First-principles data

| compound | symmetry | case | experiment | functional | bulk modulus B<sub>0</sub> [GPa] |
|---|---|---|---|---|---|
| 4H-Ag | P63/mmc | - | Ag (Fm-3m): bulk modulus 101 GPa | DFT (r2SCAN) | 104 |
| AgTl<sub>4</sub> | #229 | at 2 GPa | - | DFT (r2SCAN) | 42 |
| rock-salt zirconium carbide | - | - | bulk modulus 223 GPa (cubic, polycrystal, 293 K) | DFT (PBE) | 222 |
| AgInBr<sub>2</sub>I<sub>2</sub> | #10 | - | - | MACE-MPA-0+D3(BJ) (machine-learned potential) | 18 |